Calculated properties

compound, space group, case, functional, result, experiment
rhombohedral zinc molybdenum oxide Zn3MoO6, R3, +1% biaxial strain in the (0001) plane, RS-DDH, theoretical smallest direct gap 3.520 eV, -
tetragonal Ba2ScO3Cl, P4/nmm, -, r2SCAN+D3(BJ)-ATM, theoretical smallest direct gap 4.191 eV, -
2H-tungsten ditelluride, P6_3/mmc, -, evGW@r2SCAN, theoretical smallest direct gap 1.423 eV, -
Mg2Zn2SeTe3, P-4m2, +1.5% shear strain between [100] and [001], HSE06, theoretical smallest direct gap 2.508 eV; energy relative to the unstrained cell 0.462 meV/atom; shear stress 0.334 GPa, -
trigonal Al6N5As, P31m, -, HSE06, theoretical smallest direct gap 4.006 eV, -
cubic aluminum niobate, F-43m, on the lattice of AlVO4, evGW0@PBEsol, theoretical smallest direct gap 7.725 eV, -
cubic lithium rubidium sulfate, F-43m, on the lattice of CsLiSO4, WC, theoretical smallest direct gap 5.088 eV, -
Ga4P2AsSb, I-42m, -, rMGGAC, theoretical smallest direct gap 1.548 eV, -
tetragonal cadmium gallate, P-42m, -1.2% biaxial strain in the (001) plane, HSE06, theoretical smallest direct gap 3.163 eV, "unstrained CdGa2O4 (Fd-3m): band gap = 3.5 eV (powder, diffuse reflectance)"
orthorhombic Pb3Hg3SeTe5, Pmm2, -, HSE06, theoretical smallest direct gap 1.067 eV, -
wurtzite beryllium telluride, P6_3mc, +0.75% biaxial strain in the (11-20) plane, DD-RSH-CAM, theoretical smallest direct gap 3.662 eV, "unstrained BeTe (zinc blende, F-43m): smallest direct gap = 4.1 eV (300 K, optical reflection)"
monoclinic CdZn2SeTe2, P2, -, HSE06, theoretical smallest direct gap 1.167 eV, -
orthorhombic CdSnPAs, I2_12_12_1, +2% biaxial strain in the (100) plane, r2SCAN+D3(BJ)-ATM, theoretical smallest direct gap 0.263 eV, -
tetragonal Ba2OTe, P4/nmm, +3% shear strain between [001] and [100], CAM-B3LYP, theoretical smallest direct gap 5.391 eV, "Ba2OTe (P4/nmm): optical gap = 2.93 eV (for light polarised perpendicular to c, at an unstated temperature, by optical absorption, on a thin flake of a single crystal)"
orthorhombic Al2SSe2, Imm2, on the lattice of Ga2SSe2, MN12-SX, theoretical smallest direct gap 3.315 eV, -
MgCdZn2Te4, P-4m2, -, mTASK, theoretical smallest direct gap 2.657 eV, -